{"formula": "tetragonal Sr2ZrPbO6", "sg": "#87", "xc": "PBEsol", "V/N [Å³/atom]": 14.2}
{"formula": "trigonal TiMoSe2Te2", "sg": "#156", "xc": "LDA", "V/N [Å³/atom]": 22.3}
{"formula": "orthorhombic La4BiSb", "sg": "#63", "xc": "SevenNet-l3i5 (machine-learned potential)", "V/N [Å³/atom]": 33.8}
{"formula": "Cs3VF8", "sg": "P63mc", "xc": "PBE+U", "V/N [Å³/atom]": 20.5}
{"formula": "orthorhombic ordered W0.5Mo0.5O3", "sg": "#25", "xc": "PET-OMat-S (machine-learned potential)", "V/N [Å³/atom]": 14.3}
{"formula": "Gd2TiAlO6", "sg": "P4/mmm", "xc": "PBEsol", "V/N [Å³/atom]": 10.9}
{"formula": "rhombohedral Sc5AlN6", "sg": "#155", "xc": "PBEsol", "V/N [Å³/atom]": 12.7}
{"formula": "MgCdSSe", "sg": "P3m1", "case": "-0.8% biaxial strain in the (10-10) plane", "xc": "r²SCAN", "V/N [Å³/atom]": 25.5}
{"formula": "trigonal copper thiogallate", "sg": "#156", "case": "ε_biax = -1.5% in the (0001) plane", "xc": "PBE", "V/N [Å³/atom]": 19.3, "observed": "unstrained CuGaS2 (I-42d): volume 18.75 Å³/atom (diffraction)"}
{"formula": "AlGaAs2", "sg": "P1", "xc": "PBEsol", "V/N [Å³/atom]": 23.0}
{"formula": "cubic rubidium fluosilicate", "sg": "#225", "xc": "WC", "V/N [Å³/atom]": 16.8}
{"formula": "MgCu2O4", "sg": "I41/a", "case": "at 3 GPa", "xc": "SevenNet-l3i5 (machine-learned potential)", "V/N [Å³/atom]": 9.8}
{"formula": "tetragonal TiNbCo6", "sg": "#123", "case": "ε_biax = +0.75% in the (001) plane", "xc": "PBEsol", "V/N [Å³/atom]": 11.3}
{"formula": "wurtzite indium monophosphide", "xc": "PBEsol", "V/N [Å³/atom]": 25.3, "observed": "InP (F-43m): volume 25.03 Å³/atom (diffraction)"}
{"formula": "monoclinic Y2Sc3InAs6", "sg": "#8", "xc": "PBE", "V/N [Å³/atom]": 22.7}
{"formula": "Li4GaBSb2", "sg": "R-3m", "case": "at 3 GPa", "xc": "PBE", "V/N [Å³/atom]": 16.1}
{"formula": "cubic LuYOsAg", "sg": "#216", "xc": "PBE", "V/N [Å³/atom]": 20.9}
{"formula": "tetragonal ordered In0.5Ga0.5N", "sg": "#115", "xc": "rev-vdW-DF2", "V/N [Å³/atom]": 13.9}
{"formula": "tetragonal ordered Cd0.2Zn0.8Te", "sg": "#119", "xc": "LDA", "V/N [Å³/atom]": 28.2}
{"formula": "trigonal ZrPtS4", "sg": "#164", "xc": "MACE-MPA-0+D3(BJ) (machine-learned potential)", "V/N [Å³/atom]": 19.9}
{"formula": "hexagonal LaPt5", "sg": "#191", "case": "-1.6% axial strain in the [1-100] direction", "xc": "PBEsol", "V/N [Å³/atom]": 18.2, "observed": "unstrained LaPt5 (P6/mmm): volume 18.42 Å³/atom (diffraction)"}
{"formula": "tetragonal Pb2HfSnO6", "sg": "#123", "case": "external pressure of 2.5 GPa", "xc": "LDA", "V/N [Å³/atom]": 13.3}
{"formula": "GaAlO3", "sg": "R3c", "case": "+1.6% uniaxial strain along [0001]", "xc": "PBEsol", "V/N [Å³/atom]": 9.2}
{"formula": "rock-salt KBr", "sg": "Fm-3m", "xc": "PBE+D3", "V/N [Å³/atom]": 37.8, "observed": "volume 35.94 Å³/atom (diffraction)"}